Computed values

r2SCAN run on calcium titanium trioxide (CaTiO3) (#33) (remark: without LO-TO splitting) finished: maximum zone-center phonon frequency (no LO-TO splitting) = 831 cm⁻¹
HSE06 run on Ti3AlZn3LaO12 (#148) (remark: without LO-TO splitting) finished: maximum zone-center phonon frequency (no LO-TO splitting) = 770 cm⁻¹
r2SCAN run on α-zirconium tungstate (remark: without LO-TO splitting) finished: maximum zone-center phonon frequency (no LO-TO splitting) = 1036 cm⁻¹ [experiment: highest zone-centre phonon = 1030 cm⁻¹ (powder, 298 K, Raman)]
r2SCAN+U run on infinite-layer CuCaO2 (remark: without LO-TO splitting) finished: maximum zone-center phonon frequency (no LO-TO splitting) = 603 cm⁻¹ [experiment: CuCaO2 (infinite-layer, P4/mmm): highest zone-centre phonon = 573 cm⁻¹ (film, 300 K, infrared reflectivity)]
r2SCAN run on YMgCN3 (#160) (remark: without LO-TO splitting) finished: maximum zone-center phonon frequency (no LO-TO splitting) = 2154 cm⁻¹
r2SCAN run on Ga3InO6 (#8) (remark: without LO-TO splitting) finished: maximum zone-center phonon frequency (no LO-TO splitting) = 769 cm⁻¹
r2SCAN+U run on vanadium dioxide fluoride (VO2F) (#9) (remark: without LO-TO splitting) finished: maximum zone-center phonon frequency (no LO-TO splitting) = 1046 cm⁻¹
HSEsol run on ZnCdP4 (#7) (remark: without LO-TO splitting) finished: maximum zone-center phonon frequency (no LO-TO splitting) = 490 cm⁻¹